| Compound | Space group | Case | Method | Remark | Calculated smallest direct gap [eV] | expt. |
|---|---|---|---|---|---|---|
| Ga3AlPAs3 | Amm2 | +1.6% uniaxial strain along [010], other dimensions held | HSE06@PBE | - | 1.285 | - |
| chalcopyrite MgSiN2 | - | +1.6% uniaxial strain along [001], other dimensions held | r2SCAN | - | 4.293 | MgSiN2 (Pna21): smallest direct gap = 6.35 eV (film, optical transmittance) |
| wurtzite AlSb | P63mc | - | HSE03 | - | 1.418 | AlSb (F-43m): smallest direct gap = 2.3 eV (300 K) |
| NbNa2NO6 | No. 155 | at 5 GPa | HSE06@PBE | - | 3.748 | - |
| Zn3Hg3TeS2Se3 | No. 157 | - | PBE | doubtful: the gap is so narrow that the bands may be crossed or inverted | 0.051 | - |
| Rb3Cl2Br | No. 187 | -1.2% uniaxial strain along [0001] | HSE06@PBE | - | 5.402 | - |
| NbOBrI | - | sheet, +1.5% biaxial strain in its plane | HSE06@PBE | - | 2.039 | - |
| MgCdC2S6 | No. 148 | +1% biaxial strain in the (0001) plane, other dimensions held | PBE | - | 1.402 | - |
| ordered Si0.5Ge0.5 | No. 40 | -2% uniaxial strain along [010] | HSE06@PBE | doubtful: the step to a band edge, which was taken from another method's bands, may not hold here | 0.780 | - |
| sphalerite-type CdTe | - | +1% biaxial strain in the (111) plane | GW (G₀W₀@PBE) | - | 1.315 | unstrained CdTe (F-43m): band gap = 1.45 eV (bulk) |
| cubic antiperovskite Na3OI | - | -2.4% biaxial strain in the (001) plane | HSE06@PBE | - | 3.605 | - |
| ordered In0.5Ga0.5P | No. 156 | -4.5% biaxial strain in the (0001) plane, other dimensions held | GW (G₀W₀@PBE) | - | 1.736 | unstrained In0.5Ga0.5P (alloy, F-43m): band gap = 1.9 eV (298 K, direct, random alloy (disordered Ga/In)) |
| SnHf2Pb3O9 | No. 156 | - | HSE06@PBE | - | 4.160 | - |
| stannite Cu2HgSnSe4 | I-42m | +4.5% uniaxial strain along [001], other dimensions held | r²SCAN0 | - | 1.031 | unstrained Cu2HgSnSe4 (stannite, I-42m): band gap = 0.17 eV (300 K, direct) |
| YLaO3 | No. 156 | - | HSE06@PBE | - | 6.231 | - |
| ordered MoSe1.5Te0.5 | No. 156 | +1.2% biaxial strain in the (0001) plane | HSE06@PBE | - | 1.283 | MoSe1.5Te0.5 (alloy, P63/mmc): optical gap = 1.42 eV (1 layer, photoluminescence peak) |